1. tetragonal Pd2HgCu3 (P4/mmm): GGA-PBEsol (remark: without LO-TO splitting) highest optical phonon frequency at Γ 215 cm-1
2. cubic RhAsSe (P2_13), -1.5% equibiaxial strain in (111): r²SCAN (remark: without LO-TO splitting) highest optical phonon frequency at Γ 285 cm-1
3. trigonal ScSnIO6 (P312): WC (remark: doubtful: it relaxed to a cell whose proportions differ from the given one's by over 8%; without LO-TO splitting) highest optical phonon frequency at Γ 620 cm-1
4. trigonal Mg2Al2S2Se3 (P-3m1), -4.5% [1-100] uniaxial strain, lateral dimensions fixed: r2SCAN+D3(BJ) (remark: without LO-TO splitting) highest optical phonon frequency at Γ 596 cm-1
5. cubic cesium aluminum hydride (F-43m): HSE (remark: without LO-TO splitting) highest optical phonon frequency at Γ 1798 cm-1
6. CdTiO3 (R3c): r2SCAN+D3(BJ) (remark: without LO-TO splitting) highest optical phonon frequency at Γ 800 cm-1; vs experiment: CdTiO3 (R-3): highest zone-centre phonon = 694 cm⁻¹ (powder, Raman spectroscopy)
7. cubic Sc2IrCu (Fm-3m): GGA-PBEsol (remark: without LO-TO splitting) highest optical phonon frequency at Γ 268 cm-1
8. tetragonal Sr3Ga2Se6 (I4/mmm): GGA-PBEsol (remark: without LO-TO splitting) highest optical phonon frequency at Γ 282 cm-1
9. rhombohedral aluminum selenide (R-3c), at the lattice parameters of Cr2Se3: GGA-PBEsol (remark: without LO-TO splitting) highest optical phonon frequency at Γ 384 cm-1
10. rhombohedral cesium iodate (R3m): GGA-PBEsol (remark: without LO-TO splitting) highest optical phonon frequency at Γ 727 cm-1
11. tetragonal Cu2HgSnS4 (I-42m), +2% [110] uniaxial strain, lateral dimensions fixed: r²SCAN (remark: without LO-TO splitting) highest optical phonon frequency at Γ 334 cm-1
12. tetragonal ZrTiZn (I4mm), at the lattice parameters of ZrTiAg: r²SCAN (remark: without LO-TO splitting) highest optical phonon frequency at Γ 224 cm-1
13. Sr4SiGeO8 (F222): HSE (remark: without LO-TO splitting) highest optical phonon frequency at Γ 889 cm-1
14. zinc blende Si0.5Ge0.5: LDA (remark: without LO-TO splitting) highest optical phonon frequency at Γ 411 cm-1; vs experiment: Si0.5Ge0.5 (diamond-type random alloy, Fd-3m): highest zone-centre phonon = 490 cm⁻¹ (film, 300 K, Raman scattering)
15. rhombohedral Ca2Pd3Sn2 (R3m): PET-OMAD-S (machine-learned potential) (remark: without LO-TO splitting) highest optical phonon frequency at Γ 238 cm-1
16. tetragonal CdAg2ZrS4 (I-4), at the lattice parameters of CdAg2TiS4: r²SCAN (remark: without LO-TO splitting) highest optical phonon frequency at Γ 378 cm-1